Simulation summary

Ru-Ti compound RuTi2 (I4/mmm); PET-OMat-S (machine-learned potential); mean atomic volume 15.3 Å3/atom
Cu2HgSiSTe2Se (Cm); r²SCAN+D4; mean atomic volume 24.1 Å3/atom
Zr-Rh-Al-Sn compound Zr3RhAl3Sn2 (P-62m); DFT-PBEsol; mean atomic volume 19.0 Å3/atom
fcc Au; PET-OMAD-S (machine-learned potential); mean atomic volume 16.9 Å3/atom [measured: volume 16.88 Å³/atom (293 K, diffraction)]
Pb3SnSe3Te (R3m), -3% biaxial strain in the (0001) plane; DFT-PBEsol; mean atomic volume 28.2 Å3/atom
LaSiAl (P63/mmc); optPBE-vdW; mean atomic volume 23.2 Å3/atom
Ti2AlN (P63/mmc), +1% biaxial strain in the (0001) plane; r²SCAN+D3(BJ); mean atomic volume 13.0 Å3/atom
Sc-Pt-Ga compound ScPt2Ga (I-4m2); MACE-MPA-0 (machine-learned potential); mean atomic volume 16.3 Å3/atom
Ag-Ni-Cu compound AgNiCu2 (Pmm2); PET-OMat-S (machine-learned potential); mean atomic volume 13.0 Å3/atom
Lu2TiO5 (Cmcm); PET-OMat-S (machine-learned potential); mean atomic volume 14.0 Å3/atom
barium cadmium hydride Ba2CdH6 (Fm-3m); optB88-vdW; mean atomic volume 15.2 Å3/atom
BaCdOPo (P63mc); DFT (r2SCAN); mean atomic volume 29.7 Å3/atom